r2SCAN gives SnCd3TeSe3 in Fmm2 a lattice parameter a of 8.305 angstrom, a cell length b of 8.312 angstrom, a c-axis lattice parameter of 11.72 angstrom, a density ρ of 6.738 g/cm³, an average nearest-neighbour interatomic distance of 2.848 angstrom and an average bond length from Te to its 6 closest atoms of 2.977 angstrom.

r2SCAN gives Ag4Cu5 in Cm a lattice parameter a of 4.017 angstrom, a cell length b of 4.014 angstrom and a c-axis lattice parameter of 15.82 angstrom.

r2SCAN predicts that Hg at the In position (Hg_In) (site 2 of 3) in YSc3In3N7 in Cm (site fraction 1/9) has a lattice parameter a of 14.38 angstrom, a cell length b of 3.297 angstrom, a c-axis lattice parameter of 7.960 angstrom, an average distance from the dopant site to its 6 nearest neighbors of 2.458 angstrom and a relative change in mean atomic volume of 0.622 %.

r2SCAN+rVV10 gives CoI3 in R-3 a lattice parameter a of 6.641 angstrom, a c-axis lattice parameter of 19.47 angstrom, a density ρ of 5.890 g/cm³, an average nearest-neighbour interatomic distance of 2.591 angstrom and a mean interlayer distance of 6.489 angstrom.

r2SCAN predicts that V substituting for Hf (next to 10 Hf and 2 Si) in Hf8Si in I4/mmm (1 in 24) has a lattice parameter a of 9.320 angstrom, a c-axis lattice parameter of 4.272 angstrom, an average distance from the dopant site to its 12 nearest neighbors of 3.026 angstrom and a relative change in mean atomic volume of -1.400 %.

r2SCAN gives Hg at the In position (Hg_In) in TlSe-type KInS2 (site fraction 1/8) a lattice parameter a of 7.776 angstrom, a c-axis lattice parameter of 6.781 angstrom, an average distance from the dopant site to its 4 nearest neighbors of 2.577 angstrom and a relative change in mean atomic volume of 0.023 %.

r2SCAN predicts that NiSbTe in P213 has a lattice parameter a of 6.343 angstrom, a density ρ of 8.020 g/cm³, an average nearest-neighbour interatomic distance of 2.616 angstrom and a minimum distance between any two atoms of 2.612 angstrom.

r2SCAN predicts that La2HfRuAs2O2 in P-4m2 has a lattice parameter a of 4.040 angstrom, a c-axis lattice parameter of 9.453 angstrom, a density ρ of 7.956 g/cm³, an average nearest-neighbour interatomic distance of 2.501 angstrom and an average bond length from Hf to its 8 closest atoms of 2.745 angstrom.

r2SCAN predicts that FrPbSb in C2/m has a lattice parameter a of 14.58 angstrom, a cell length b of 4.639 angstrom, a c-axis lattice parameter of 9.290 angstrom, a density ρ of 6.809 g/cm³, an average nearest-neighbour interatomic distance of 3.366 angstrom and a conventional unit cell angle β of 121.0 degrees.

r2SCAN gives Y2RhSi3 in P6_3/mmc a lattice parameter a of 8.139 angstrom and a c-axis lattice parameter of 7.965 angstrom. As measured, it has a = 8.131, c = 7.893 Å (AlB2-derived hexagonal, powder X-ray diffraction).

r2SCAN predicts that Nb4Rh5As5 in C2 has a lattice parameter a of 13.16 angstrom, a cell length b of 5.962 angstrom and a c-axis lattice parameter of 9.309 angstrom.

r2SCAN gives VNb2TaC4 in R-3m a lattice parameter a of 3.121 angstrom and a c-axis lattice parameter of 30.33 angstrom.

r2SCAN predicts that Ga at the Sn position (Ga_Sn) in SnGe5 in P2_1/m (site fraction 1/8) has a lattice parameter a of 7.126 angstrom, a cell length b of 4.097 angstrom, a c-axis lattice parameter of 10.07 angstrom, an average distance from the dopant site to its 4 nearest neighbors of 2.451 angstrom and a relative change in mean atomic volume of -1.125 %.

r2SCAN predicts that Hg at the Ga position (Hg_Ga) in Nb4InGaB2 in P-6m2 (site fraction 1/4) has a lattice parameter a of 3.228 angstrom, a c-axis lattice parameter of 14.20 angstrom, an average distance from the dopant site to its 6 nearest neighbors of 2.906 angstrom and a relative change in mean atomic volume of 1.138 %.

r2SCAN gives Cd at the Ag position (Cd_Ag) (site 3 of 3) in CaAg6Al6 in C2/m (site fraction 1/12) a lattice parameter a of 10.85 angstrom, a cell length b of 9.107 angstrom, a c-axis lattice parameter of 5.384 angstrom, an average distance from the dopant site to its 12 nearest neighbors of 2.982 angstrom and a relative change in mean atomic volume of 1.124 %.

r2SCAN gives Ge substituting for Al (site 2 of 3) in In3Al3P5Sb in P3m1 (1 in 12) a lattice parameter a of 4.091 angstrom, a c-axis lattice parameter of 20.28 angstrom, an average distance from the dopant site to its 4 nearest neighbors of 2.585 angstrom and a relative change in mean atomic volume of 0.498 %.

r2SCAN gives L12 ScAl3 in Pm-3m a lattice parameter a of 4.085 angstrom. Experiment gives it a = 4.106 Å (L12).

HSE06 gives CuAlSnSe4 in I-4 a lattice parameter a of 5.662 angstrom and a c-axis lattice parameter of 11.10 angstrom.

r2SCAN+D3(BJ) gives S at the Te position (S_Te) (site 7 of 7) in Bi3Sb3Se2Te7 in P3m1 (site fraction 1/21) a lattice parameter a of 4.270 angstrom, a c-axis lattice parameter of 30.65 angstrom, an average distance from the dopant site to its 6 nearest neighbors of 3.089 angstrom and a relative change in mean atomic volume of -0.778 %.

r2SCAN+D3(BJ) predicts that Mo at the Ga position (Mo_Ga) in GaS in R-3m (site fraction 1/14) has a lattice parameter a of 3.598 angstrom, a c-axis lattice parameter of 23.13 angstrom, an average distance from the dopant site to its 4 nearest neighbors of 2.365 angstrom and a relative change in mean atomic volume of 0.132 %.

r2SCAN predicts that Cd substituting for Na in Na2RuF6 in P-31m (1 in 6) has a lattice parameter a of 5.439 angstrom, a c-axis lattice parameter of 4.608 angstrom, an average distance from the dopant site to its 6 nearest neighbors of 2.232 angstrom and a relative change in mean atomic volume of 0.352 %.

r2SCAN predicts that VIrRhCo in P2/m has a lattice parameter a of 3.602 angstrom, a cell length b of 3.738 angstrom, a c-axis lattice parameter of 3.761 angstrom, a density ρ of 13.28 g/cm³, an average nearest-neighbour interatomic distance of 2.595 angstrom and an average bond length from V to its 12 closest atoms of 2.617 angstrom.

HSE06+D3 predicts that ZrSHCl in R3m has a lattice parameter a of 3.484 angstrom, a c-axis lattice parameter of 19.50 angstrom, a density ρ of 3.883 g/cm³, an average nearest-neighbour interatomic distance of 2.301 angstrom and a mean interlayer distance of 6.500 angstrom.

r2SCAN predicts that CaMg4Rh in Pmma has a lattice parameter a of 8.684 angstrom, a cell length b of 4.214 angstrom and a c-axis lattice parameter of 7.545 angstrom.